{"formula": "Zr2Ru3Al", "sg": "P4/mmm, tetragonal", "xc": "r²SCAN", "states at the Fermi level [per eV per atom]": 0.29}
{"formula": "V4InC3", "sg": "P63/mmc", "xc": "r²SCAN", "formation energy [eV/atom]": -0.53}
{"formula": "Rb7Au4Br", "sg": "Cm, monoclinic", "xc": "r²SCAN", "formation energy [eV/atom]": -0.49}
{"formula": "Sr3MgRh3", "sg": "Cmcm", "xc": "r²SCAN", "field gradient Vzz (Mg) [×10²¹ V/m²]": -2.81, "field gradient's asymmetry (Mg)": 0.86, "quadrupole coupling size (Mg) [MHz]": 13.5, "highest NQR line (Mg) [MHz]": 3.66}
{"formula": "U2PtSi2", "sg": "C2/m", "xc": "r²SCAN", "formation energy [eV/atom]": -0.64}
{"formula": "Na3PuO4(OH)2", "sg": "Fdd2", "xc": "r²SCAN", "electron density of states mass [m_e]": 15, "effective density of conduction states at 300 K [per cm³]": 1.5e+21, "distance to the next conduction band of its spin [eV]": 0.00, "distance to the conduction bottom of the other spin [eV]": 0.09, "hole mass [m_e]": 24, "hole density of states mass [m_e]": 19}
{"formula": "HgNpGeI6", "sg": "P312, trigonal", "xc": "HSE", "computed least direct gap [eV]": 0.74}
{"formula": "Sc5Mg2Rh2Ga", "sg": "P4/mbm, tetragonal", "xc": "r²SCAN", "mean Bader basin volume (Sc) [Å³]": 13.5, "mean Bader basin volume (Mg) [Å³]": 17.2, "mean Bader basin volume (Rh) [Å³]": 36.5, "mean Bader basin volume (Ga) [Å³]": 34.3}
{"formula": "Hf2InN", "sg": "P63/mmc", "xc": "r²SCAN", "resistivity times mean free path along worst axis [×10⁻¹⁶ Ω m²]": 17.6}
{"formula": "SrZnSi", "sg": "P-6m2, hexagonal", "xc": "r²SCAN", "mean Bader charge (Sr) [e]": 1.39, "mean Bader charge (Zn) [e]": -0.31, "mean Bader charge (Si) [e]": -1.08}
{"formula": "SrCaAg2F6", "sg": "P2_1/c, monoclinic", "xc": "r²SCAN", "elastic constant (C11) [GPa]": 74.7, "elastic constant (C12) [GPa]": 63.7, "elastic constant (C13) [GPa]": 40.2, "elastic constant (C22) [GPa]": 109, "elastic constant (C23) [GPa]": 46.1, "elastic constant (C33) [GPa]": 83.4}
{"formula": "Na3PaS4", "sg": "P2/c", "xc": "r2SCAN + spin-orbit coupling", "valence spin splitting [meV]": 0.00, "valence spin splitting coefficient α [eV Å]": 0.00, "conduction spin splitting [meV]": 0.00, "conduction spin splitting coefficient α [eV Å]": 0.00}
{"formula": "Ca5YGa6", "sg": "Immm, orthorhombic", "xc": "r²SCAN", "elastic constant (C11) [GPa]": 86.1, "elastic constant (C12) [GPa]": 47.6, "elastic constant (C13) [GPa]": -2.7, "elastic constant (C22) [GPa]": 55.2, "elastic constant (C23) [GPa]": 43.0, "elastic constant (C33) [GPa]": 96.3}
{"formula": "RhAl4Ge", "sg": "I4_1/amd, tetragonal", "xc": "r²SCAN", "bulk modulus [GPa]": 105}
{"formula": "Na5VO5", "sg": "Pbcm", "xc": "r²SCAN", "elastic constant (C11) [GPa]": 92.3, "elastic constant (C12) [GPa]": 23.2, "elastic constant (C13) [GPa]": 40.4, "elastic constant (C22) [GPa]": 92.7, "elastic constant (C23) [GPa]": 28.9, "elastic constant (C33) [GPa]": 88.4}
{"formula": "YAuGe", "sg": "P6_3mc, hexagonal", "xc": "r²SCAN", "computed band gap [eV]": 0.00, "experiment": "band gap = 0 eV (a metal, no gap)"}
{"formula": "TiRh2Au", "sg": "P4/mmm", "xc": "r²SCAN", "magnetic moment [μB/atom]": 0.12}
{"formula": "Y2MnGaC", "sg": "P4/mmm, tetragonal", "xc": "r²SCAN", "reflectance (450 nm) [%]": 49, "reflectance (550 nm) [%]": 51, "reflectance (633 nm) [%]": 48, "reflectance (650 nm) [%]": 48}
{"formula": "KCeON", "sg": "R3m", "xc": "r²SCAN", "electron effective mass [m_e]": 15.00}
{"formula": "vacancy-ordered double perovskite cesium hexachlorotungstate(IV)", "xc": "HSE", "sizes of the largest moments within atomic spheres (W) [μB]": 1.23}
{"formula": "SrPt4In6", "sg": "I-42m, tetragonal", "xc": "r²SCAN", "states at the Fermi level [per eV per atom]": 0.44}
{"formula": "wolframite-type magnesium tungsten oxide", "sg": "P2/c, monoclinic", "xc": "r²SCAN", "bulk over shear modulus": 2.23, "longitudinal sound speed [km/s]": 5.89, "transverse sound speed [km/s]": 3.12, "mean sound speed [km/s]": 3.49, "Debye temperature [K]": 468, "minimum lattice thermal conductivity [W/(m K)]": 1.4}
{"formula": "HoAu", "sg": "Cmcm, orthorhombic", "xc": "r²SCAN", "interband ε2 (0.5 eV)": 69, "interband ε2 (0.75 eV)": 52, "interband ε2 (1 eV)": 40, "interband ε2 (1.25 eV)": 35, "interband ε2 (1.5 eV)": 23, "interband ε2 (2 eV)": 14}
{"formula": "LiPdGeO4", "sg": "Imma, orthorhombic", "xc": "r2SCAN shifted to the HSE06 gap", "refractive index at 589 nm (along a)": 2.47, "refractive index at 589 nm (along b)": 2.59, "refractive index at 589 nm (along c)": 2.79}
{"formula": "Ba4Ir3NbO12", "sg": "R-3m", "xc": "r²SCAN", "mean Bader basin volume (Ba) [Å³]": 21.8, "mean Bader basin volume (Ir) [Å³]": 11.9, "mean Bader basin volume (Nb) [Å³]": 9.0, "mean Bader basin volume (O) [Å³]": 12.0}
{"formula": "Cu2FeBr4", "sg": "I-42m, tetragonal", "xc": "r2SCAN+U+rVV10 shifted to the HSE06 gap", "refractive index at 589 nm (across c)": 2.14, "refractive index at 589 nm (along c)": 2.01}
{"formula": "PbFCl-type EuIF", "xc": "r2SCAN+rVV10", "other spins edge below the valence band top [eV]": 3.14, "other spins edge above the conduction band bottom [eV]": 0.35}
{"formula": "Sc2Hf2Rh3", "sg": "R-3m, rhombohedral", "xc": "r²SCAN", "bulk modulus [GPa]": 132}
{"formula": "C15H11BrF3NO2S", "sg": "P2_1, monoclinic", "xc": "r2SCAN+rVV10", "electrons per atom (filled shells, C 2p)": 2.6, "band centre from the valence band top (filled shells, C 2p) [eV]": -4.85, "electrons per atom (filled shells, H 1s)": 0.7, "band centre from the valence band top (filled shells, H 1s) [eV]": -5.51, "electrons per atom (filled shells, O 2p)": 4.2, "band centre from the valence band top (filled shells, O 2p) [eV]": -4.44}
{"formula": "Na2HfGeSe4", "sg": "P2/m, monoclinic", "xc": "r²SCAN", "field gradient Vzz (Hf) [×10²¹ V/m²]": -14.7, "field gradient's asymmetry (Hf)": 0.12, "quadrupole coupling size (Hf) [MHz]": 1198, "highest NQR line (Hf) [MHz]": 256, "field gradient Vzz (Ge) [×10²¹ V/m²]": 1.95, "field gradient's asymmetry (Ge)": 0.02}
{"formula": "C13H8Br2INO", "sg": "P-1", "xc": "r2SCAN+rVV10", "electron density of states mass [m_e]": 7.6, "effective density of conduction states at 300 K [per cm³]": 5.3e+20, "distance to the next conduction band [eV]": 0.26, "hole mass [m_e]": 2.9, "hole density of states mass [m_e]": 5.7, "effective density of valence states at 300 K [per cm³]": 3.4e+20}
{"formula": "PrScGe", "sg": "I4/mmm, tetragonal", "xc": "r²SCAN", "remark": "4f moments left out", "log moment slope with log volume": 0.10, "hydrostatic bulk modulus [GPa]": 69.4}